Relaxed structures from a DFT study of vanadium (V, which isn't a vacancy) on Cd's site in CdSe (P63mc)

They can include metastable forms and reference structures, such as a clean host or a free molecule. Learned potentials proposed many of the starting structures, and made any amorphous part.

A periodic cell (Cd23Se24V, net moment 3 μB), relaxed in HSE06:
48
Lattice="8.6326 0 -7.0431 -4.3163 7.476 -7.0431 4.3163 7.476 7.0431" pbc="T T T"
Cd 6.44 8.752 -10.611
Se 6.448 8.749 -7.954
Se 4.285 4.979 -7.915
Se 2.162 8.726 -7.947
Cd -0.009 9.945 -7.061
Cd 4.347 2.489 -7.022
Cd 2.139 6.238 -7.037
Cd 6.41 6.274 -7.047
Cd 8.621 9.945 -7.034
Cd 4.304 9.99 -7.035
Se 8.631 2.509 -4.553
Se 4.311 2.496 -4.372
Se -2.151 6.226 -4.366
Se 2.142 6.234 -4.386
Se 6.465 6.244 -4.399
Se 0.002 9.968 -4.41
Se 4.319 9.969 -4.39
Se 8.651 9.96 -4.383
Se 6.479 13.711 -4.414
Cd 6.507 1.262 -3.562
Cd 8.624 4.961 -3.556
Cd 2.164 1.23 -3.498
Cd 0.002 4.984 -3.465
Cd 4.312 4.999 -3.519
Cd 2.156 8.725 -3.512
Cd 6.485 8.728 -3.509
Cd 10.812 8.737 -3.46
Cd 0.008 12.453 -3.519
Cd 4.327 12.468 -3.525
Cd 8.626 12.458 -3.521
Se 4.285 4.974 -0.866
Se 8.637 4.999 -0.901
Se 2.153 8.7 -0.864
Se 6.501 8.713 -0.861
Se -0.009 12.437 -0.87
Se 4.324 12.426 -0.877
Se 2.141 1.166 -0.84
Se -0.068 4.969 -0.808
Se 10.895 8.799 -0.808
V 0.097 2.518 -0.084
Cd 2.126 6.215 0.035
Cd 6.462 6.21 -0.007
Cd 10.799 6.265 -0.027
Cd 4.326 9.937 0.008
Cd 2.164 13.62 0.037
Se 6.477 6.225 2.643
Se 2.162 6.246 2.682
Se 4.33 9.975 2.666

A periodic cell (Cd23Se24V, charge +3), relaxed in HSE06:
48
Lattice="8.6326 0 -7.0431 -4.3163 7.476 -7.0431 4.3163 7.476 7.0431" pbc="T T T"
Cd 2.086 8.662 -10.556
Se 4.305 4.976 -7.938
Se 2.15 8.729 -7.944
Se 6.468 8.728 -7.943
V 8.624 2.486 -7.035
Cd 4.249 2.555 -6.977
Cd 2.155 6.235 -7.016
Cd 6.376 6.262 -7.035
Cd 4.312 9.976 -7.01
Cd 8.638 9.956 -7.01
Cd 6.492 13.613 -7.03
Se 8.643 2.486 -4.748
Se 4.316 2.506 -4.353
Se 2.144 6.24 -4.369
Se 6.469 6.233 -4.429
Se 0.007 9.976 -4.417
Se 4.316 9.976 -4.385
Se 8.634 9.953 -4.364
Se 6.481 13.711 -4.423
Se -2.162 6.223 -4.348
Cd 0.018 4.945 -3.617
Cd 4.313 5.02 -3.534
Cd 8.605 5.074 -3.52
Cd -2.056 8.69 -3.511
Cd 2.169 8.731 -3.51
Cd 6.463 8.726 -3.516
Cd 0.034 12.447 -3.515
Cd 8.61 12.443 -3.533
Cd 4.329 12.457 -3.507
Se 4.315 4.996 -0.896
Se 8.629 4.989 -0.905
Se 2.13 8.683 -0.867
Se 6.518 8.706 -0.872
Se 0.006 12.452 -0.879
Se 4.308 12.494 -0.865
Se 1.864 1.412 -0.756
Se 0.005 4.645 -0.761
Se 11.064 8.89 -0.756
Cd 4.321 9.96 -0.068
Cd 4.386 2.567 0.021
Cd 6.475 6.232 0.033
Cd 2.248 6.249 0.075
Cd 2.139 13.61 0.071
Se 4.314 9.956 2.604
Se 2.17 6.211 2.696
Se 6.489 6.232 2.68
Cd 2.172 8.733 3.432
Cd 6.449 8.722 3.429

A periodic cell (Cd23Se24V, charge +3), relaxed in DD-RSH-CAM:
48
Lattice="8.6326 0 -7.0431 -4.3163 7.476 -7.0431 4.3163 7.476 7.0431" pbc="T T T"
Cd 2.081 8.657 -10.557
Se 4.297 4.976 -7.936
Se 2.15 8.73 -7.944
Se 6.465 8.728 -7.946
V 8.628 2.491 -7.034
Cd 4.244 2.56 -6.969
Cd 2.152 6.238 -7.014
Cd 6.367 6.265 -7.035
Cd 4.311 9.974 -7.011
Cd 8.634 9.952 -7.01
Cd 6.49 13.605 -7.03
Se 8.64 2.486 -4.752
Se 2.145 6.244 -4.367
Se 6.467 6.235 -4.429
Se 0.012 9.978 -4.418
Se 4.318 9.976 -4.385
Se 8.633 9.952 -4.363
Se 6.482 13.707 -4.424
Se 4.316 2.511 -4.346
Se -2.163 6.222 -4.341
Cd 0.02 4.945 -3.626
Cd 4.312 5.025 -3.531
Cd 8.606 5.082 -3.522
Cd -2.049 8.69 -3.515
Cd 2.172 8.734 -3.509
Cd 6.463 8.725 -3.515
Cd 0.041 12.447 -3.513
Cd 8.609 12.44 -3.53
Cd 4.331 12.455 -3.507
Se 4.318 4.998 -0.894
Se 8.628 4.985 -0.907
Se 2.126 8.678 -0.867
Se 6.519 8.705 -0.872
Se 0.005 12.446 -0.879
Se 4.307 12.497 -0.865
Se 1.855 1.41 -0.753
Se 0.002 4.64 -0.76
Se 11.074 8.895 -0.752
Cd 4.318 9.959 -0.081
Cd 4.389 2.568 0.02
Cd 6.478 6.23 0.034
Cd 2.253 6.248 0.081
Cd 2.134 13.601 0.08
Se 4.316 9.958 2.591
Se 2.175 6.212 2.702
Se 6.493 6.232 2.681
Cd 2.177 8.738 3.423
Cd 6.447 8.724 3.42

A periodic cell (Cd23Se24V, charge +2, net moment 1 μB), relaxed in DD-RSH-CAM:
48
Lattice="8.6326 0 -7.0431 -4.3163 7.476 -7.0431 4.3163 7.476 7.0431" pbc="T T T"
Cd 2.133 8.686 -10.587
Se 2.134 8.731 -7.953
Se 4.283 4.972 -7.926
Se 6.45 8.711 -7.948
Cd 4.285 2.529 -6.983
V 8.623 2.489 -7.041
Cd 2.136 6.236 -7.026
Cd 6.399 6.231 -7.047
Cd 8.615 9.945 -7.021
Cd 4.301 9.974 -7.022
Cd 6.487 13.655 -7.042
Se 8.644 2.489 -4.658
Se 2.137 6.231 -4.375
Se 6.469 6.231 -4.424
Se 8.636 9.95 -4.376
Se 0.006 9.975 -4.425
Se 4.315 9.971 -4.389
Se 6.475 13.703 -4.418
Se 4.307 2.493 -4.347
Se -2.154 6.216 -4.344
Cd 0.016 4.937 -3.562
Cd 4.313 5.011 -3.535
Cd 8.616 5.03 -3.542
Cd -2.092 8.708 -3.531
Cd 2.16 8.727 -3.519
Cd 6.468 8.721 -3.518
Cd 0.02 12.449 -3.518
Cd 8.614 12.442 -3.527
Cd 4.32 12.458 -3.509
Se 4.31 4.991 -0.892
Se 8.631 4.991 -0.909
Se 2.122 8.677 -0.873
Se 6.514 8.71 -0.87
Se -0.007 12.44 -0.878
Se 4.285 12.486 -0.865
Se 1.92 1.33 -0.765
Se -0.03 4.738 -0.773
Se 10.994 8.85 -0.811
Cd 4.31 9.956 -0.066
Cd 4.327 2.534 -0.005
Cd 6.47 6.227 0.024
Cd 2.205 6.225 0.052
Cd 2.119 13.645 0.063
Se 4.314 9.958 2.597
Se 2.164 6.226 2.682
Se 6.481 6.239 2.673
Cd 2.175 8.739 3.48
Cd 6.44 8.727 3.48

A periodic cell (Cd23Se24V, charge +2, net moment 1 μB), relaxed in DD-RSH-CAM:
48
Lattice="8.6326 0 -7.0431 -4.3163 7.476 -7.0431 4.3163 7.476 7.0431" pbc="T T T"
Se 4.279 4.98 -7.922
Se 2.136 8.728 -7.949
Se 6.455 8.702 -7.95
Cd 6.447 6.208 -7.059
Cd 6.48 13.694 -7.056
Cd 4.313 2.509 -6.999
V 8.622 2.487 -7.04
Cd -2.195 6.219 -6.998
Cd 2.135 6.247 -7.029
Cd 8.62 9.935 -7.027
Cd 4.302 9.969 -7.039
Se 8.635 2.49 -4.561
Se 4.302 2.492 -4.363
Se -2.15 6.218 -4.362
Se 2.14 6.233 -4.388
Se 6.468 6.235 -4.425
Se 0.006 9.972 -4.42
Se 4.318 9.97 -4.397
Se 8.645 9.954 -4.383
Se 6.476 13.697 -4.417
Cd 6.468 1.232 -3.552
Cd 0.01 4.94 -3.515
Cd 4.308 4.997 -3.521
Cd 8.618 4.995 -3.548
Cd -2.139 8.726 -3.55
Cd 2.151 8.723 -3.517
Cd 6.468 8.715 -3.512
Cd 8.616 12.445 -3.518
Cd 0.008 12.45 -3.515
Cd 4.314 12.461 -3.515
Se 4.317 4.992 -0.881
Se 8.637 4.98 -0.905
Se 2.132 8.681 -0.875
Se 6.495 8.722 -0.874
Se -0.004 12.43 -0.871
Se 4.28 12.48 -0.872
Se 2.005 1.306 -0.809
Se -0.007 4.823 -0.812
Se 10.911 8.802 -0.811
Cd 4.302 2.509 -0.018
Cd 2.173 6.203 0.039
Cd 6.481 6.228 0.012
Cd 4.309 9.957 -0.048
Se 4.314 9.963 2.608
Se 2.163 6.237 2.678
Se 6.477 6.239 2.66
Cd 2.18 8.732 3.531
Cd 6.443 8.725 3.525

A periodic cell (Cd23Se24V, charge +1, net moment 2 μB), relaxed in DD-RSH-CAM:
48
Lattice="8.6326 0 -7.0431 -4.3163 7.476 -7.0431 4.3163 7.476 7.0431" pbc="T T T"
Se 4.297 4.98 -7.919
Se 2.145 8.734 -7.942
Se 6.464 8.71 -7.944
Cd 6.445 6.222 -7.051
Cd 4.312 2.513 -7.003
V 8.625 2.489 -7.041
Cd 2.145 6.24 -7.035
Cd 8.63 9.946 -7.033
Cd 4.313 9.969 -7.029
Cd 6.492 13.688 -7.049
Se 8.637 2.495 -4.558
Se 4.305 2.492 -4.36
Se -2.147 6.22 -4.359
Se 2.145 6.233 -4.385
Se 6.471 6.235 -4.414
Se 0.008 9.972 -4.409
Se 4.32 9.973 -4.389
Se 8.645 9.957 -4.383
Se 6.481 13.707 -4.411
Cd 6.468 1.234 -3.541
Cd 0.015 4.954 -3.522
Cd 4.314 5.002 -3.528
Cd 8.623 5.005 -3.539
Cd -2.135 8.721 -3.543
Cd 2.163 8.724 -3.516
Cd 6.478 8.724 -3.52
Cd 8.625 12.45 -3.522
Cd 0.019 12.455 -3.518
Cd 4.323 12.466 -3.519
Se 4.32 4.992 -0.88
Se 8.643 4.987 -0.898
Se 2.145 8.683 -0.869
Se 6.508 8.72 -0.873
Se 0.004 12.442 -0.872
Se 4.295 12.484 -0.872
Se 2.017 1.311 -0.807
Se 0.001 4.829 -0.812
Se 10.914 8.801 -0.815
Cd 4.315 2.515 -0.003
Cd 2.18 6.211 0.042
Cd 6.481 6.231 0.012
Cd 4.318 9.963 -0.047
Cd 2.136 13.685 0.042
Se 4.322 9.967 2.611
Se 2.167 6.237 2.683
Se 6.482 6.242 2.661
Cd 2.182 8.743 3.516
Cd 6.449 8.726 3.526

A periodic cell (Cd23Se24V, net moment 3 μB), relaxed in DD-RSH-CAM:
48
Lattice="8.6326 0 -7.0431 -4.3163 7.476 -7.0431 4.3163 7.476 7.0431" pbc="T T T"
Cd 6.444 8.75 -10.607
Se 6.448 8.749 -7.951
Se 4.283 4.98 -7.915
Se 2.167 8.724 -7.945
Cd 0 9.946 -7.061
Cd 4.34 2.49 -7.021
Cd 2.138 6.237 -7.036
Cd 6.407 6.276 -7.046
Cd 8.622 9.945 -7.034
Cd 4.304 9.99 -7.033
Se 8.629 2.508 -4.525
Se 4.312 2.498 -4.372
Se -2.153 6.226 -4.366
Se 2.145 6.236 -4.387
Se 6.464 6.245 -4.397
Se 0.003 9.968 -4.41
Se 4.319 9.969 -4.389
Se 8.649 9.961 -4.385
Se 6.478 13.709 -4.413
Cd 6.503 1.259 -3.558
Cd 8.624 4.965 -3.553
Cd 2.166 1.229 -3.505
Cd 0.003 4.988 -3.471
Cd 4.312 4.999 -3.518
Cd 2.156 8.725 -3.513
Cd 6.484 8.729 -3.509
Cd 10.808 8.736 -3.465
Cd 0.008 12.452 -3.519
Cd 4.327 12.467 -3.525
Cd 8.625 12.457 -3.521
Se 4.286 4.975 -0.866
Se 8.634 4.997 -0.899
Se 2.154 8.705 -0.865
Se 6.498 8.712 -0.862
Se -0.009 12.435 -0.87
Se 4.325 12.425 -0.878
Se 2.165 1.156 -0.849
Se -0.065 4.993 -0.819
Se 10.872 8.786 -0.817
V 0.097 2.518 -0.083
Cd 2.13 6.221 0.035
Cd 6.461 6.211 -0.007
Cd 10.796 6.26 -0.026
Cd 4.326 9.937 0.01
Cd 2.166 13.616 0.038
Se 6.478 6.223 2.641
Se 2.163 6.245 2.681
Se 4.33 9.975 2.667
